Computed values

[r²SCANh] Sc4AlN5 (Immm): calculated lowest direct bandgap = 1.823 eV
[HSE06] Hg3Zn5S8 (P3m1): calculated lowest direct bandgap = 1.352 eV
[PBEsol] calcite-type magnesium carbonate, (0001) biaxial strain, ε = +1.5%: calculated lowest direct bandgap = 5.596 eV
[GW (G0W0@r²SCAN)] titania (TiO2) (I-4), same cell size and shape as GeO2: calculated lowest direct bandgap = 6.472 eV; vs measured: unstrained TiO2 (anatase, I41/amd): smallest direct gap 3.5 eV
[DD-r²SCANH] YTi2TaO8 (I-4m2): calculated lowest direct bandgap = 5.014 eV
[r²SCAN] disodium tungstate (Na2WO4) (I-42m): calculated lowest direct bandgap = 5.505 eV
[r²SCAN] zirconium oxide (ZrO2) (C2/m), same cell size and shape as SnO2: calculated lowest direct bandgap = 5.001 eV; vs measured: unstrained ZrO2 (monoclinic, P21/c): smallest direct gap 5.3 eV (electron energy loss spectroscopy)
[HSE06] Sr2AgCuS4 (C2/m): calculated lowest direct bandgap = 1.213 eV